Compound  Symmetry  System  Theory  Remark  Result  lab value
GeTe3  Pmm2  (001) surface  r2SCAN+rVV10  -  surface energy 0.31 J/m2  -
Ba2CuF6  Cmce, #64  -  r2SCAN+U+rVV10  -  density 5.63 g/cm³; energy above competing phases -21 meV/atom  -
Al2B2BaO7 (0001)  R32, #155  -  DFT-r2SCAN  -  ionization energy 3.96 eV  -
C4NbZr3  R-3m, #166  neutral vacancy on the C sublattice  DFT-r2SCAN  -  change of the net moment by a vacancy 0.00 μB  -
Ti3SbN  Cmcm  (130) surface  DFT-r2SCAN  -  adsorption energy of H by r2SCAN -1.279 eV  -
O4Pb2Pt (210)  Pbam, #55  -  r2SCAN+rVV10  -  surface energy 0.65 J/m2  -
Ca5Pb3  P6_3/mcm, #193  -  DFT-r2SCAN  -  volume 33.1 Å³/atom  -
ordered Sr0.5Ca0.5I2  Cmmm, #65  spin polarisation off  r2SCAN+rVV10  -  calculated band gap 3.93 eV  -
BiLa2  I4/mmm, #139  -  DFT-r2SCAN  -  volume 34.5 Å³/atom  -
PtTi  P-6m2, #187  spin polarisation off  DFT-r2SCAN  -  calculated band gap 0.00 eV  -
C4NbScZr2  R-3m, #166  -  DFT-r2SCAN  -  net magnetic moment 0.00 μB/atom  -
Pd3Pt2 (103)  I4/mmm, #139  -  DFT-PBEsol  -  work function 5.31 eV  -
Ag6NdZn6 (013)  Immm, #71  -  DFT-r2SCAN  -  work function 4.14 eV  -
As3SSc4  R-3m, #166  -  DFT-r2SCAN  -  bulk modulus 93 GPa  -
Ge4Hf3Sc2  Pnma, #62  -  r2SCAN+rVV10  -  calculated band gap 0.00 eV  -
sodium ditungstate  Cmc2_1, #36  -  r2SCAN+rVV10  -  bulk modulus 92 GPa  -
CuGe4Hf2  Cmcm, #63  -  DFT-r2SCAN  -  volume 16.8 Å³/atom  volume = 16.57 Å³/atom (diffraction)
Br6In2Sn  P-1, #2  -  r2SCAN+rVV10  -  shear modulus 5 GPa; Young's modulus 13 GPa  -
Gd7O26Ti8  P1, #1  -  r2SCAN+U  -  volume 13.0 Å³/atom  -
Bi2O6S  Pnma, #62  -  r2SCAN+rVV10  -  formation energy -1.51 eV/atom  -
Hf3ZnN  Cmcm  interstitial H  DFT-r2SCAN  -  binding energy of one added H atom 0.61 eV; volume that one added H atom takes up 0.9 Å³; change of the cell's net moment with one H atom added 0.00 μB  -
Li4Ag4In  I4/mmm  (301) surface  DFT-r2SCAN  -  work function 3.84 eV  -
AgAs3Sn2 (010)  Cc, #9  -  DFT-r2SCAN  on (010), O next to Sn, H to As  barrier to splitting adsorbed H2O in r2SCAN 0.84 eV; barrier to splitting gaseous H2O in r2SCAN 0.17 eV; energy of H2O's fragments side by side in r2SCAN -0.71 eV; transition-state energy for splitting H2O in r2SCAN 0.168 eV  -
chalcopyrite BeSnAs2  I-42d  -  r2SCAN with spin-orbit coupling  -  split-off energy of the valence edge in r2SCAN 0.331 eV; spin splitting at the valence edge in r2SCAN 0.000 meV; linear coefficient of the valence edge's spin splitting in r2SCAN 0.10 eV Å; share of Rashba's pattern in the valence edge's spins in r2SCAN 0.00 %; spin splitting at the conduction edge in r2SCAN 0.000 meV  -
titanium(II) sulfide (10-11)  P-6m2, #187  -  RPA, on RPBE's structures  -  adsorption energy of CO in the RPA -1.59 eV  -
ordered ZnTe0.25S0.75 (010)  Pmm2, #25  -  r2SCAN+rVV10  -  semilocal electron affinity 3.77 eV; semilocal ionisation energy 5.29 eV  -
Ba2O5Y2  C2/m, #12  interstitial Mg  a hydrogen-like model (on r2SCAN's band mass)  a hydrogen-like estimate  defect's deepest level, from the nearer band edge 0.14 eV  -
GePt2Y  Pnma, #62  -  DFT-r2SCAN  -  calculated band gap 0.00 eV  -
CdOSr3  P4/mmm, #123  -  DFT-r2SCAN  -  bulk modulus 38 GPa  -
InY2 (112)  Pnma, #62  -  DFT-r2SCAN  -  work function 3.24 eV  -
Cd5OS4  I-4m2  -  DFT-r2SCAN  -  net magnetic moment 0.00 μB/atom  -
PrEuPd4  F-43m  -  DFT-r2SCAN  -  bulk modulus 111 GPa  -